Computed values

Formula	Symmetry	Method	Result	lab value
ThPt$_{2}$	No. 139	r2SCAN+rVV10	magnetic moment 0.00 Bohr magnetons per atom	-
LiLuGe$_{2}$O$_{6}$	No. 149	HSE06 hybrid DFT	calculated smallest direct gap 6.37 eV	-
CsSrF3	Pm-3m	DFT (PBE)	volume per atom 22.5 Å³/atom	-
BaCrF$_{4}$	No. 12	r2SCAN+U	magnetic moment 0.00 Bohr magnetons per atom	-
Lu2ThO4F2	P-3m1	HSE06 hybrid DFT	calculated smallest direct gap 6.62 eV	-
Mn$_{2}$ZrN$_{2}$	No. 12	r2SCAN+rVV10	formation energy -1.05 eV/atom	-
ThGeF$_{8}$	No. 8	r2SCAN+rVV10	calculated smallest direct gap 6.23 eV	-
ScTiPt	No. 62	r2SCAN meta-GGA	formation energy -0.97 eV/atom	-
ZrPd$_{2}$Zn	No. 225	DFT (PBE)	B$_{0}$ 142 GPa	-
ZrFe6Ga6	Immm	r2SCAN meta-GGA	density 7.75 g/cc; energy relative to competing phases -27 meV/atom; atomization energy per atom 4.17 eV/atom; N(E$_{F}$) 0.37 per eV per atom	-
CsSbBr$_{6}$	No. 166	HSE06 hybrid DFT	calculated energy band gap 1.09 eV	-
Ti5Al2C3	R-3m	r2SCAN meta-GGA	density 4.16 g/cc; energy relative to competing phases 0 meV/atom; atomization energy per atom 6.19 eV/atom; N(E$_{F}$) 0.31 per eV per atom	-
Cs$_{2}$O	No. 14	DFT (PBE)	magnetic moment 0.00 Bohr magnetons per atom	-
ordered CoI$_{0.5}$BrCl$_{0.5}$	No. 17	r2SCAN+U+rVV10	magnetic moment 0.00 Bohr magnetons per atom	-
BaMgSi	No. 62	HSE06 with spin-orbit coupling	calculated energy band gap 0.34 eV	-
Ta4WGeC4	P-6m2	r2SCAN meta-GGA	volume per atom 12.1 Å³/atom	-
CsCdBr$_{3}$	No. 194	HSE06 hybrid DFT	calculated energy band gap 4.13 eV	optical gap 4.1 eV (experimental value quoted from earlier work)
MgAgSb	P-62m	r2SCAN meta-GGA	density 6.26 g/cc; energy relative to competing phases 91 meV/atom; atomization energy per atom 2.57 eV/atom; N(E$_{F}$) 0.12 per eV per atom	-
Ba$_{2}$AuAs	No. 225	r2SCAN+rVV10	calculated smallest direct gap 1.08 eV	-
KBa$_{2}$IO$_{6}$	No. 14	r2SCAN meta-GGA	O$_{2}$ release energy 2.47 eV per molecule; relative mass loss Δm/m$_{0}$ for the first O$_{2}$ release step 11.9 %	-
Ni$_{3}$CuN	No. 221	DFT (PBE)	B$_{0}$ 201 GPa	-
LiYBe2O4	I-4	r2SCAN meta-GGA	B$_{0}$ 149 GPa	-
ordered Mg$_{0.5}$Zn$_{0.5}$MnGe	No. 99	r2SCAN meta-GGA	volume per atom 16.6 Å³/atom	-
Cs$_{2}$Ge$_{2}$SiSe$_{5}$	No. 113	DFT (PBE)	magnetic moment 0.00 Bohr magnetons per atom	-